{"compound": "Sr3Ru2SnO9", "space_group": "Cmmm", "system": "+1.5% biaxial strain in the (001) plane", "method": "PBE", "net spin moment [Bohr magnetons per atom]": 0.28}
{"compound": "HfWMo₂N₄", "space_group": "P2/m", "method": "PBE", "Debye temperature from elastic constants [K]": 613.0}
{"compound": "Nb₂CSi", "space_group": "Pmmn", "method": "r2SCAN", "d_max from C to its first coordination shell [Å]": 2.403}
{"compound": "3R-MoS₂", "expt.": "C44 = 16.9 GPa (3-layer polytype, Raman interlayer shear modes)", "method": "SevenNet-l3i5+D3(BJ) (machine-learned potential)", "single-crystal elastic constant C44 [GPa]": 13.27, "ν_VRH": 0.296}
{"compound": "Rb₂SnF₆", "space_group": "P3̄m1", "method": "PBE", "isotropic shear modulus μ (Hill approximation) [GPa]": 9.60, "VRH Young's modulus [GPa]": 25.14, "single-crystal elastic constant C11 [GPa]": 41.32, "single-crystal elastic constant C12 [GPa]": 16.43, "single-crystal elastic constant C13 [GPa]": 13.43}
{"compound": "Hf₂Ru₂AsP", "space_group": "P6̄", "system": "-2% biaxial strain in the (0001) plane", "method": "LDA", "unit-cell edge length a [Å]": 6.247, "unit-cell parameter c [Å]": 7.826, "volumetric mass density [g cm⁻³]": 12.53, "average nearest-neighbour interatomic distance [Å]": 2.482, "minimum first-shell coordination distance d_min of P [Å]": 2.344, "d_max from P to its first coordination shell [Å]": 2.702}
{"compound": "As₃Ga₃N₄Sb₂", "space_group": "P3m1", "system": "at 3 GPa", "method": "LDA", "DOS near E_F (about ±0.4 eV) [states/eV per atom]": 0.338}
{"compound": "TaNbO5", "space_group": "Pm", "system": "-1.2% biaxial strain in the (001) plane", "method": "HSE06", "calculated E_g [eV]": 3.47}
{"compound": "GeSc₄Te₇", "space_group": "P3̄m1", "system": "+1.6% biaxial strain in the (0001) plane", "method": "rev-vdW-DF2", "direction-averaged hole mass m_h (harmonic mean) [m0]": 0.511, "E_strained − E_unstrained [meV atom⁻¹]": 3.490, "half-trace of the in-plane stress tensor (compression negative) [GPa]": 1.255}
{"compound": "Co2SSb2O", "space_group": "Pm", "method": "r2SCAN", "remark": "doubtful", "DOS near E_F (about ±0.2 eV) [states/eV per atom]": 0.121}
{"compound": "AlScSi₂O₇", "space_group": "C2", "method": "PBE", "formation energy from the elements [eV/atom]": -3.00}
{"compound": "Co₂PtCu₄", "space_group": "R3m", "system": "-1.2% biaxial strain in the (0001) plane", "method": "EAM (force field)", "E_strained − E_unstrained [meV atom⁻¹]": 3.181, "half-trace of the in-plane stress tensor (compression negative) [GPa]": -3.637}
{"compound": "Ruddlesden–Popper Li₂SrTa₂O₇", "space_group": "I4/mmm", "expt.": "band gap = 3.9 eV (powder, diffuse reflectance)", "method": "LAK", "calculated E_g [eV]": 2.92}
{"compound": "IrO₂", "space_group": "P4₂/mnm", "method": "TPSS", "DOS near E_F (about ±0.2 eV) [states/eV per atom]": 0.473}
{"compound": "ScB₂Sb₃", "space_group": "P6̄m2", "system": "on the lattice of AlB2Sb3", "method": "LAK", "calculated E_g [eV]": 0.00}
{"compound": "BaHfAu₄Al₄", "space_group": "P4mm", "method": "PBE", "DOS near E_F (about ±0.2 eV) [states/eV per atom]": 0.498}
{"compound": "CoPt3Ge4", "space_group": "Pm", "system": "+0.8% biaxial strain in the (010) plane", "method": "PBE", "unit-cell edge length a [Å]": 5.653, "b-axis lattice constant [Å]": 3.647, "unit-cell parameter c [Å]": 6.207, "volumetric mass density [g cm⁻³]": 12.13, "average nearest-neighbour interatomic distance [Å]": 2.458, "minimum first-shell coordination distance d_min of Pt [Å]": 2.427}
{"compound": "gamma-GaSe", "space_group": "R3m", "expt.": "GaSe (phase not stated): hole mass = 0.5 m_e (density-of-states, approximate value, p-type, Hall constant)", "method": "optB88-vdW", "direction-averaged hole mass m_h (harmonic mean) [m0]": 0.165}
{"compound": "Ti₂TaCo₆Al₃", "space_group": "Pmm2", "system": "+1.5% biaxial strain in the (001) plane", "method": "PBEsol", "net spin moment [Bohr magnetons per atom]": 0.05}
{"compound": "monoclinic ZrO2", "space_group": "P21/c", "system": "at 4 GPa", "expt.": "ZrO2 (P21/c) at ambient pressure: volume = 11.74 Å³/atom (diffraction)", "method": "PBEsol", "atomic volume [Å^3/atom]": 11.3}
{"compound": "D023 ZrAl₃", "space_group": "I4/mmm", "system": "+1% biaxial strain in the (001) plane", "expt.": "unstrained ZrAl3 (I4/mmm): volume = 17.28 Å³/atom (diffraction)", "method": "PBEsol", "atomic volume [Å^3/atom]": 17.3}
{"compound": "HfNbB4", "space_group": "P6/mmm", "method": "r2SCAN", "volumetric mass density [g cm⁻³]": 9.129, "average nearest-neighbour interatomic distance [Å]": 2.026, "unit-cell edge length a [Å]": 3.120, "unit-cell parameter c [Å]": 6.786, "mean distance between the hafnium site and the 12 closest atoms [Å]": 2.495}
{"compound": "K₃Cl₂I", "space_group": "P6̄m2", "system": "at 6 GPa", "method": "LDA", "static ε_r": 4.4}
{"compound": "Au5HI4", "space_group": "I4/mmm", "method": "r2SCAN", "calculated direct band gap [eV]": 0.285}